Calculations on C15 Au2Pb (+2.4% isotropic strain within the (110) plane) with SCAN yield a volume of 21.4 Å³ per atom. In the lab, unstrained Au2Pb (Fd-3m) shows a volume of 20.75 Å³/atom (diffraction).

Calculations on tetragonal PbGeSi14 (P-42m, #111) (uniaxial [001] strain of +1.6%, laterally clamped) with HSE06 hybrid DFT yield a calculated smallest direct gap of 0.582 eV.

Calculations on orthorhombic InGaAlP3 (Imm2, #44) ((001) biaxial strain, ε∥ = +2%, ε⊥ = 0) with GFN1-xTB (tight binding) yield an energy relative to the unstrained cell of 8.745 meV/atom and a mean in-plane stress, positive in tension of 2.887 GPa.

Calculations on pyrochlore Cd2Sb2O7 (+2% axial strain in the [001] direction) with PET-OMAD-S (machine-learned potential) yield an energy relative to the unstrained cell of 2.955 meV/atom and a uniaxial stress, positive in tension of 3.864 GPa.